CdBeSe2 [Pna21], vacant Cd site (VCd)
functional: r2SCAN with HSE06 band edges
zero phonon line (electron capture at charge -1): 1.68 eV
relaxation energy (electron capture at charge -1): 0.34 eV
mean phonon energy (electron capture at charge -1): 43 meV
lower bound on the Huang Rhys factor (electron capture at charge -1): 7.9
classical barrier to nonradiative capture (electron capture at charge -1): 1.31 eV
emission peak if radiative (electron capture at charge -1): 1.34 eV

La2NiIrZn4(100) slab [Amm2], terminated by a half-occupied layer of Zn, with Zn and LaIr beneath
functional: DFT (r2SCAN)
work function: 3.71 eV

HgxZn1−xSe (x = 0.257) [F-43m], random solid solution
functional: r2SCAN+rVV10
energy of formation: -0.66 eV per atom

La6WO12 [R-3], Gd at the La position (GdLa)
functional: r2SCAN with HSE06 band edges
remark: further charges may be stable; 4f levels left out
transition level below conduction band (+2/+1): 3.82 eV
transition level below conduction band (+1/0): 3.67 eV

Ba3TiS5(100) slab [I4/mcm], Ba-terminated, with 2 S beneath, from the bulk band edges
functional: r2SCAN+rVV10
electron affinity: 2.80 eV

SrZnO2 [Pnma]
functional: DFT (r2SCAN)
volume: 13.8 Å³ per atom
experiment: volume 13.90 Å³/atom (diffraction)

TiOsSi [Ima2], neutral vacant Os site (VOs), 4a position, fractional coordinates 0, 0, 0.33, osmium-rich environment
functional: DFT (r2SCAN)
remark: Another defect let the crystal relax to a form that is 3 meV per atom lower, so the crystal may be unstable, though in a metal so small a gain may come from the sampling of k-points
defect formation energy: 1.86 eV

ScCo3C(111) slab [Pm-3m], terminated by a half-occupied layer of C, with ScCo3 beneath
functional: DFT (r2SCAN)
outer atoms move out from slab middle (C): -0.31 Å